First-principles data

Compound; Symmetry; Case; Theory; Computed energy band gap [eV]; experiment
CuGaO2; Pna21; -2.4% biaxial strain in the (010) plane; r2SCAN; 0.17; CuGaO2 (Pna21): optical gap = 1.47 eV (at an unstated temperature, by diffuse reflectance, on a powder)
H-type La2Si2O7; P-1; +0.75% uniaxial strain along [010]; DD-RSH-CAM; 8.58; -
calcium hydride; No. 225; -; r2SCAN+D3(BJ); 0.53; -
nitrogen; No. 167; pressurized to 2 GPa; HSE06+D3; 8.96; N2 (Pa-3): optical gap = 8.5 eV (film, 6 K, VUV absorption)
TiNb11; No. 65; -3% uniaxial strain parallel to [100]; HISS; 0.00; -
ordered Rb2Na0.5Li0.5BP2; No. 8; -; r2SCAN; 2.11; -
NiPtAg4Cu10; No. 6; +3% uniaxial strain parallel to [001]; r2SCAN; 0.00; -
As4Te5; No. 11; -; rev-vdW-DF2; 0.29; -
gold; -; +2.4% [110] uniaxial strain, lateral dimensions fixed; HSE06; 0.00; unstrained Au (Fm-3m): band gap = 0 eV (a metal, no gap)
Ca2LaPt2PdGa3; Amm2; at 9 GPa; r2SCAN; 0.00; -
NOClF4; No. 108; pressurized to 2 GPa; AK13; 2.20; -
CuRhNi2Al2; Amm2; -; LDA; 0.00; -